Simulation summary

BaRh5P2 in Immm, orthorhombic by DFT-r2SCAN => bulk modulus K 146 GPa
PrInTe2 in R-3m by r2SCAN+rVV10 (remark: 4f moments left out) => net magnetic moment μ 0.00 μB/atom
Sc4Ti3O12 in R-3, rhombohedral by DFT-r2SCAN => shear modulus of elasticity 108 GPa, Young's modulus E 273 GPa
TlGd2CuSe4 in Cmcm by r2SCAN+rVV10 => site magnetic moment (max.) 6.98 μ_B, net magnetization 0.00 T, magnetic energy difference ΔE = E_other − EFM (lowest-energy other order) -4 meV per magnetic atom
NbV3O8 in P2/m, monoclinic by DFT-HSE06 => V/N 10.4 Å³ per atom
Li3GdI3Br3 in Cm, monoclinic by r2SCAN+rVV10 => shear modulus of elasticity 11 GPa, Young's modulus E 27 GPa
beta-lead dioxide by DFT-r2SCAN => V/N 14.1 Å³ per atom [experimental value: volume = 13.88 Å³/atom (diffraction)]
Sc3AsTe3 in Pm-3m by r2SCAN+rVV10 => shear modulus of elasticity 42 GPa, Young's modulus E 104 GPa
CaAl2Si2-type BaCd2As2 in P-3m1, trigonal by DFT-HSE06 => calculated minimum direct energy gap 0.99 eV [experimental value: band gap = 0.73 eV (powder, photoluminescence)]
HgIn4Se3 in Pmn2_1, orthorhombic, (211) surface plane by r2SCAN+rVV10 => surface energy γ 0.39 J m⁻²
CoRu11O48 in P1, triclinic by r2SCAN+rVV10 => ρ_calc 3.75 g/cc, ΔE vs. competing phases 162 meV atom⁻¹, E_coh 4.20 eV/atom
Ti16CoSi31 in C2, monoclinic by DFT-r2SCAN (remark: the magnetic order is undecided) => net magnetic moment μ 0.04 μB/atom